First-principles data

## Ba2NbZrO6 (P4/mmm), -4.5% biaxial strain in the (100) plane
SCAN results
remark: doubtful: it includes the strain energy of another functional's geometry
strain energy per atom: 94.25 meV per atom

## BaSrTi2O6 (Cm)
DFT (r2SCAN) results
remark: without LO-TO splitting
highest optical phonon frequency at Γ: 752 cm⁻¹

## BiSbS3 (C2), +3% biaxial strain in the (001) plane
DFT (LDA) results
calculated min. direct gap: 1.227 eV

## YVZr2 (P3m1)
DFT (r2SCAN) results
electronic density of states near the Fermi level (within about 0.4 eV): 0.948 states/eV per atom
spin polarization near the Fermi level: -6.69 %
largest local magnetic moment (spin contribution): 1.739 μB

## EuNiSb (Pnma)
PBE+U results
V/N: 22 Å3/atom

## BaSrHf2O6 (Fm-3m)
SevenNet-0 (machine-learned potential) results
formation energy: -3.4 eV atom⁻¹

## CsBaI3 (Pm-3m)
PET-OMat-S (machine-learned potential) results
formation energy: -1.8 eV atom⁻¹

## Ba3Ti2ZrO9 (Cmmm), -2.4% biaxial strain in the (001) plane
DFT (r2SCAN) results
remark: doubtful
orientationally averaged effective hole mass (harmonic average): 1.230 mₑ

## WRe (Pm-3m), at 16 GPa
MACE-MPA-0 (machine-learned potential) results
V/N: 15 Å3/atom

## Cd3Hg3Se2Te4 (P3m1)
DFT-PBE results
V/N: 34 Å3/atom

## GeSb2Se2Te2 (R-3m), -3% biaxial strain in the (0001) plane
DFT (r2SCAN) results
unit-cell edge length a: 4.029 Å
unit-cell parameter c: 39.72 Å
ρ_calc: 6.506 g/cm³
average nearest-neighbour interatomic distance: 2.877 Å
min. Ge–1NN distance: 2.765 Å
maximum distance from Ge to its first-shell neighbors: 2.765 Å

## Sr2TiPbO6 (P4/mmm)
DFT-PBE results
calculated energy band gap: 0.2 eV

## TaO2F (P4/mmm), -0.75% uniaxial strain along [110]
GW (G0W0@PBE) results
calculated energy band gap: 2.9 eV
experiment: unstrained TaO2F (Pm-3m): optical gap = 4.1 eV (powder, diffuse reflectance)

## NaI (Fm-3m)
PBE+D3 results
calculated energy band gap: 3.7 eV
experiment: band gap = 5.9 eV (at an uncertain temperature)

## LaCdGa (P-6m2)
SevenNet-0 (machine-learned potential) results
lowest zone-centre optic mode frequency (negative when imaginary): 33.64 cm⁻¹

## Ta4CoP (P4/mcc)
DFT-PBE results
magnetization M: 0.0 Bohr magnetons per atom

## BaNaAgSnSe4 (C2)
DFT-PBE results
unit-cell edge length a: 10.63 Å
cell length b: 8.458 Å
unit-cell parameter c: 7.518 Å
ρ_calc: 4.874 g/cm³
average nearest-neighbour interatomic distance: 2.738 Å
β (conventional cell): 134.9 deg

## HfMoO5 (Pmn21), +1.2% uniaxial strain along [010]
DFT-PBE results
V/N: 15 Å3/atom

## calcite-type MnCO3
SCAN results
largest local magnetic moment (spin contribution): 4.559 μB
experiment: ordered moment = 5 μB (calcite, for Mn)

## AgSbOTe (P3m1), at 2 GPa
PBE+D3(BJ) results
V/N: 20 Å3/atom

## CoNi3Si8 (Cmmm)
DFT-PBE results
V/N: 13 Å3/atom

## Zr2Mo2C3Si (P63mc), +0.75% uniaxial strain along [1-100]
DFT (r2SCAN) results
electronic density of states near the Fermi level (within about 0.4 eV): 0.360 states/eV per atom
strain energy per atom: 0.692 meV per atom
axial stress under uniaxial loading (tensile positive): 2.225 GPa

## BiSbTe3 (R3m)
DFT-PBE results
remark: doubtful: the gap is so narrow that the bands may be crossed or inverted
calculated min. direct gap: 0.087 eV

## BaGeCO (P3m1)
SevenNet-0 (machine-learned potential) results
V/N: 18 Å3/atom

## InGaAlN3 (Cm)
DFT-PBE results
min. Ga–1NN distance: 1.966 Å
maximum distance from Ga to its first-shell neighbors: 2.018 Å

## Hf3SnO8 (P-4m2)
DFT-PBEsol results
V/N: 11 Å3/atom

## Hf3Ru2N5 (Immm)
MS2 results
electronic density of states near the Fermi level (within about 0.2 eV): 0.196 states/eV per atom

## RuRh4Al5 (P4/m)
BLYP results
electronic density of states near the Fermi level (within about 0.2 eV): 0.157 states/eV per atom

## CoCu2 (Fm-3m)
DFT-PBE results
unit-cell edge length a: 5.534 Å
ρ_calc: 7.290 g/cm³
average nearest-neighbour interatomic distance: 2.396 Å

## MoReTe4 (P-6m2)
DFT (LDA) results
remark: doubtful: it includes the strain energy of another functional's geometry
formation energy: 0.0 eV atom⁻¹

## SnGe (P63/mmc)
DFT-PBE results
V/N: 25 Å3/atom

## K2CaNI (P4/mmm)
PET-MAD-S 1.6 (machine-learned potential) results
formation energy: -0.7 eV atom⁻¹